Simulation summary

Calculations on Hf6Ge2N (space group P-31m) with HLE17 yield a density of states within about 0.4 eV of the Fermi energy of 0.766 states/eV per atom.

With PBEsol0, we obtain for rock-salt ZnO (space group Fm-3m) a volume per atom of 9.5 Å³/atom. In experiments on ZnO (P63mc), the volume is 11.90 Å³/atom (298 K, diffraction).

With r2SCAN, we obtain for ordered Mg0.5Hg0.5S (space group I-42d, tetragonal) a m_h* (harmonic average over directions) of 0.574 m₀.

Calculations on Y2ZnAl (space group P4/mmm) with PET-OMAD-S (machine-learned potential) yield a stiffness matrix element C44 of 54.66 GPa, a Poisson's ratio (Hill) of 0.259, a longitudinal acoustic velocity (polycrystalline average) of 4.587 km s⁻¹, a transverse acoustic velocity v_T in polycrystalline form of 2.617 km s⁻¹ and a Debye characteristic temperature from elastic data of 307.8 K.

With r2SCAN, we obtain for CHf2Se (space group R3m, rhombohedral) a density of states within about 0.4 eV of the Fermi energy of 0.141 states/eV per atom.

With HSE06, we obtain for AsB2P (space group P-4m2, tetragonal) (3 + 3 superlattice) a calculated band gap of 1.51 eV.

With PET-OMat-S (machine-learned potential), we obtain for Cu2MoTi3 (space group P4/mmm, tetragonal) a G_VRH of 38.42 GPa, an E_Hill of 105.1 GPa, a stiffness matrix element C11 of 182.6 GPa, a stiffness matrix element C12 of 122.5 GPa, a stiffness matrix element C13 of 107.2 GPa and a stiffness matrix element C33 of 159.0 GPa.

With r2SCAN, we obtain for Mo2NiRh (space group Pmmn, orthorhombic) a density of states within about 0.4 eV of the Fermi energy of 0.690 states/eV per atom.

With PBEsol, we obtain for Al4CoNiPt2 (space group Pmmm, orthorhombic) a calculated band gap of 0.00 eV.

Calculations on BPd2 (space group I4/mcm, tetragonal) with r2SCAN yield a density ρ of 10.55 g/cm3, a nearest-neighbor distance averaged over all atoms of 2.327 Å, a lattice parameter along the a axis of 5.386 Å, a unit cell dimension c of 4.854 Å and an average distance d_avg from Pd to the 15 nearest atoms of 2.727 Å. Experimentally, BPd2 (orthorhombic, Pnnm) has a density of 9.93 g/cm³ (theoretical density).

With r2SCAN, we obtain for L12 TiIr3 (space group Pm-3m) a density ρ of 18.16 g/cm3, a nearest-neighbor distance averaged over all atoms of 2.723 Å, a lattice parameter along the a axis of 3.851 Å and an average distance d_avg from Ir to the 12 nearest atoms of 2.723 Å. Experiment gives it a = 3.845 Å (AuCu3 type).

Calculations on Ti2TaMoCu2 (space group P4mm) (1 + 1 superlattice) with r²SCAN+SOC yield a density of states within about 0.4 eV of the Fermi energy of 0.717 states/eV per atom.